ZrTi2W (space group P4/mmm); r2SCAN meta-GGA; density ρ: 8.482 g cm⁻³; mean distance to the closest neighbouring atom: 2.797 Å; a-axis lattice constant: 3.245 Å; unit cell dimension c: 6.893 Å; avg. NN distance at the W site (8 neighbors): 2.716 Å
Pt5Ni3 (space group Cmmm); r2SCAN meta-GGA; density ρ: 17.36 g cm⁻³; mean distance to the closest neighbouring atom: 2.633 Å; a-axis lattice constant: 7.455 Å; b lattice parameter: 7.704 Å; unit cell dimension c: 3.836 Å; avg. NN distance at the Pt site (12 neighbors): 2.696 Å
BiBa2I (space group #123); DFT (PBEsol); density ρ: 5.881 g cm⁻³; mean distance to the closest neighbouring atom: 3.467 Å; a-axis lattice constant: 4.986 Å; unit cell dimension c: 6.935 Å; avg. NN distance at the Ba site (6 neighbors): 3.506 Å
Sn5C4O (space group #166); r2SCAN meta-GGA; density ρ: 7.822 g cm⁻³; mean distance to the closest neighbouring atom: 2.337 Å; a-axis lattice constant: 3.409 Å; unit cell dimension c: 41.61 Å; avg. NN distance at the Sn site (6 neighbors): 2.412 Å
SnLa2N2Se2 (space group #139); HSE06 hybrid DFT; density ρ: 6.987 g cm⁻³; mean distance to the closest neighbouring atom: 2.479 Å; a-axis lattice constant: 4.201 Å; unit cell dimension c: 15.69 Å; avg. NN distance at the Sn site (4 neighbors): 2.101 Å
B1 indium(III) phosphide, +2.4% uniaxial strain along [110]; r2SCAN meta-GGA; density ρ: 5.773 g cm⁻³; mean distance to the closest neighbouring atom: 2.737 Å; smallest first-neighbour distance of indium: 2.737 Å; maximum distance from In to its first-shell neighbors: 2.768 Å; mean transverse normal strain: -0.630 %; vs expt.: unstrained InP (F-43m): density 4.787 g/cm³ (300 K)
CaPd4O8 (space group R-3m); r2SCAN meta-GGA; density ρ: 5.365 g cm⁻³; mean distance to the closest neighbouring atom: 2.066 Å; a-axis lattice constant: 6.189 Å; unit cell dimension c: 16.62 Å; avg. NN distance at the Pd site (6 neighbors): 2.064 Å
HgCu2GeSe3Te (space group #40); r2SCAN meta-GGA; density ρ: 6.449 g cm⁻³; mean distance to the closest neighbouring atom: 2.461 Å; a-axis lattice constant: 8.338 Å; b lattice parameter: 8.347 Å; unit cell dimension c: 11.32 Å
Sr2In6Cd (space group P-3m1); r2SCAN meta-GGA; density ρ: 6.441 g cm⁻³; mean distance to the closest neighbouring atom: 3.111 Å; a-axis lattice constant: 6.598 Å; unit cell dimension c: 6.678 Å; avg. NN distance at the Cd site (6 neighbors): 2.986 Å
In7NP6 (space group I-4m2); r2SCAN meta-GGA; density ρ: 4.958 g cm⁻³; mean distance to the closest neighbouring atom: 2.484 Å; a-axis lattice constant: 4.098 Å; unit cell dimension c: 40.03 Å; avg. NN distance at the In site (4 neighbors): 2.503 Å
B5H9 (space group I4mm); rev-vdW-DF2; density ρ: 0.835 g cm⁻³; mean distance to the closest neighbouring atom: 1.237 Å; vs expt.: density 0.76 g/cm³ (tetragonal, single crystal)
HgCd2BeMg2Se6 (space group #6); r2SCAN meta-GGA; density ρ: 5.116 g cm⁻³; mean distance to the closest neighbouring atom: 2.479 Å; a-axis lattice constant: 7.238 Å; b lattice parameter: 4.169 Å; unit cell dimension c: 10.29 Å; β (conventional cell): 90.19 degrees
Mn3Hf5 (space group #123); r2SCAN meta-GGA; density ρ: 12.74 g cm⁻³; mean distance to the closest neighbouring atom: 2.691 Å; a-axis lattice constant: 3.188 Å; unit cell dimension c: 13.56 Å; d_avg (Hf site to first-shell neighbours): 3.031 Å
VFe3 (space group Pm-3m); r2SCAN meta-GGA (remark: doubtful); density ρ: 7.566 g cm⁻³; mean distance to the closest neighbouring atom: 2.569 Å; a-axis lattice constant: 3.633 Å; avg. NN distance at the Fe site (12 neighbors): 2.569 Å
YbGa2P2 (space group P-3m1); DFT (PBEsol); density ρ: 6.612 g cm⁻³; mean distance to the closest neighbouring atom: 2.510 Å; a-axis lattice constant: 4.296 Å; unit cell dimension c: 5.883 Å; avg. NN distance at the Ga site (4 neighbors): 2.489 Å
ZrSn2SeTe5 (space group #156); r2SCAN+D3(BJ); density ρ: 6.222 g cm⁻³; mean distance to the closest neighbouring atom: 2.889 Å; a-axis lattice constant: 4.022 Å; avg. NN distance at the Sn site (6 neighbors): 2.889 Å
Au3CuNi2Pt6Ir4 (space group #1); DFT (PBEsol); density ρ: 19.52 g cm⁻³; mean distance to the closest neighbouring atom: 2.633 Å; a-axis lattice constant: 4.705 Å; b lattice parameter: 5.464 Å; unit cell dimension c: 9.897 Å; avg. NN distance at the Ir site (12 neighbors): 2.690 Å
Pt3O4 (space group Pm-3n), -1.5% uniaxial strain along [001]; r2SCAN meta-GGA; density ρ: 12.29 g cm⁻³; mean distance to the closest neighbouring atom: 1.978 Å; smallest first-neighbour distance of oxygen: 1.977 Å; maximum distance from O to its first-shell neighbors: 1.983 Å; mean transverse normal strain: 0.531 %; vs expt.: unstrained Pt3O4 (cubic): density 12.3 g/cm³
HgMgSe2 (space group #9); HSE06 hybrid DFT; density ρ: 5.710 g cm⁻³; mean distance to the closest neighbouring atom: 2.598 Å; a-axis lattice constant: 14.88 Å; b lattice parameter: 8.545 Å; unit cell dimension c: 7.437 Å; β (conventional cell): 109.6 degrees
NiGeF4 (space group #15); DFT (PBEsol); density ρ: 4.599 g cm⁻³; mean distance to the closest neighbouring atom: 2.025 Å; a-axis lattice constant: 6.901 Å; b lattice parameter: 10.85 Å; unit cell dimension c: 5.009 Å; β (conventional cell): 127.0 degrees
FeTa3 (space group #223); r2SCAN meta-GGA; density ρ: 15.41 g cm⁻³; mean distance to the closest neighbouring atom: 2.601 Å; a-axis lattice constant: 5.053 Å; avg. NN distance at the Fe site (12 neighbors): 2.825 Å
VCa3N3 (space group #63); r2SCAN meta-GGA; density ρ: 3.175 g cm⁻³; mean distance to the closest neighbouring atom: 2.079 Å; a-axis lattice constant: 8.510 Å; b lattice parameter: 10.35 Å; unit cell dimension c: 5.064 Å; avg. NN distance at the Ca site (5 neighbors): 2.559 Å; vs expt.: a = 8.544, b = 10.38, c = 5.064 Å (diffraction, on the paper's own axes)
C6H12S2 (space group #2); r2SCAN+D3(BJ); density ρ: 1.243 g cm⁻³; mean distance to the closest neighbouring atom: 1.171 Å; a-axis lattice constant: 4.466 Å; b lattice parameter: 9.442 Å; unit cell dimension c: 10.29 Å; d_avg (S site to first-shell neighbours): 1.725 Å
MnAuS2 (space group #15); DFT (PBEsol); density ρ: 8.022 g cm⁻³; mean distance to the closest neighbouring atom: 2.283 Å; a-axis lattice constant: 14.55 Å; b lattice parameter: 3.257 Å; unit cell dimension c: 5.720 Å; β (conventional cell): 105.1 degrees
Bi3Cd4SbO14 (space group #12); r2SCAN meta-GGA; density ρ: 7.923 g cm⁻³; mean distance to the closest neighbouring atom: 2.097 Å; a-axis lattice constant: 12.89 Å; b lattice parameter: 7.527 Å; unit cell dimension c: 7.501 Å; β (conventional cell): 125.0 degrees
MoYN2 (space group #166); r2SCAN meta-GGA; density ρ: 7.467 g cm⁻³; mean distance to the closest neighbouring atom: 2.246 Å; a-axis lattice constant: 3.223 Å; unit cell dimension c: 15.78 Å; avg. NN distance at the Y site (6 neighbors): 2.351 Å
PbAgKSe2 (space group #13); r2SCAN meta-GGA; density ρ: 5.179 g cm⁻³; mean distance to the closest neighbouring atom: 2.695 Å; a-axis lattice constant: 7.396 Å; b lattice parameter: 5.547 Å; unit cell dimension c: 8.188 Å; β (conventional cell): 102.2 degrees
Co5MgBaP2 (space group #123); DFT (PBEsol); density ρ: 6.444 g cm⁻³; mean distance to the closest neighbouring atom: 2.367 Å; a-axis lattice constant: 3.859 Å; d_avg (Co site to first-shell neighbours): 2.434 Å
Sn2Pt5Sc (space group #139); r2SCAN meta-GGA; density ρ: 15.29 g cm⁻³; mean distance to the closest neighbouring atom: 2.798 Å; a-axis lattice constant: 4.234 Å; unit cell dimension c: 15.24 Å; avg. NN distance at the Sn site (12 neighbors): 2.900 Å
ZnCuSrAs2 (space group #22), F222 order; r2SCAN meta-GGA; density ρ: 5.935 g cm⁻³; mean distance to the closest neighbouring atom: 2.642 Å; a-axis lattice constant: 5.679 Å; b lattice parameter: 12.62 Å; unit cell dimension c: 17.16 Å
NbPt3Se6Te2 (space group P3m1); r2SCAN+D3(BJ); density ρ: 8.603 g cm⁻³; mean distance to the closest neighbouring atom: 2.578 Å; a-axis lattice constant: 3.758 Å; avg. NN distance at the Nb site (6 neighbors): 2.654 Å
In2S2Te (space group #71); r2SCAN meta-GGA; density ρ: 5.107 g cm⁻³; mean distance to the closest neighbouring atom: 2.661 Å; a-axis lattice constant: 3.916 Å; b lattice parameter: 5.405 Å; unit cell dimension c: 12.94 Å; avg. NN distance at the In site (6 neighbors): 2.757 Å